Computed values

Crystal; Symmetry; System; experiment; Functional; Result
MgAsS3; C2/m; -; -; HSE; calculated energy band gap 3.21 eV
Ho2MgTiO6; P21/m; -; -; GGA-PBEsol; "high-frequency dielectric constant ε∞ 4.96; frequency of the lowest-lying optic mode at the zone centre 85 1/cm; max. Gamma-point phonon frequency (incl. LO/TO splitting) 712 1/cm; average frequency ω_avg of the polar lattice vibrations 170 1/cm"
B33 NiZr; -; -; volume 16.65 Å³/atom (diffraction); r²SCAN; volume 16.5 A^3/atom
In7Pd3; Im-3m; -; -; r²SCAN, from the optical spectrum; intraband plasma frequency 4.91 eV
Cs2GeI2Cl2; Fmm2; -; -; DD-r²SCANH with spin-orbit coupling; lowest direct band-to-band transition energy minus band gap in DD-r2SCANH 0.00 eV
ZnCuPS4; I-4; temperature: 300, doping: 19; -; r²SCAN's bands with HSE06's correction to the gap (without spin-orbit coupling); calculated E_CBM − E_VBM of the bands used (negative for an overlap) 3.33 eV
CsCl-type IrSc; -; -; -; PBEsol, harmonic; "PBEsol frequency of the lowest zone-center optical mode (imaginary given as negative) 212 1/cm; ω_max(Γ) (PBEsol, no NAC) 212 1/cm; lowest cell-doubling zone-boundary phonon frequency from PBEsol (imaginary frequencies given as negative) 111 1/cm; most negative phonon frequency (PBEsol, 0 if no imaginary modes) 0 1/cm; ω_max (PBEsol phonons) 350 1/cm; average phonon frequency (PBEsol) 181 1/cm"
Li3Be2I7; C2; -; -; r²SCAN+rVV10; incompressibility 16 GPa
AlAg2Mg2; I4mm; -; -; r²SCAN; "flat-surface absorptance averaged over the solar spectrum 24 %; quasi-static Q_LSPR (−ε1/ε2) at 350 nm 1.97; reflectance at 350 nm 78 %; luminous transmittance in daylight (10 nm film) 17 %; reflectance contrast between polarisations at 350 nm 3 points; median-to-maximum ratio of the plasma frequencies along the three principal axes 1"
CaLaON; F-43m; -; -; a learned potential, Reuss's bound at 300 K, on a structure that the potential relaxed and DFT didn't; MLIP-predicted bulk modulus (Reuss average) at 300 K 104.6 GPa
TeI2; C2/m; -; -; r²SCAN+rVV10; enthalpy of formation -0.04 eV per atom
orthorhombic RhLaO3; -; -; density 7.866 g/cm³ (perovskite, from unit-cell volume); r²SCAN; "calculated density 7.68 g/cm^3; decomposition energy ΔEd (compound minus competing phases) -70 meV per atom; cohesive energy 5.97 eV per atom"
CuCoMnGe2; Pmma; -; -; r²SCAN; magnetization M 0.00 Bohr magnetons per atom
In2Na; Cmcm; -; -; GGA-PBEsol; resistivity ρ at 300 K 31.4 μΩ cm
K2CdSn; Cmcm; -; -; HSE; calculated energy band gap 0.26 eV
NiBeSi3; P3m1; -; -; r²SCAN; volume 15.3 A^3/atom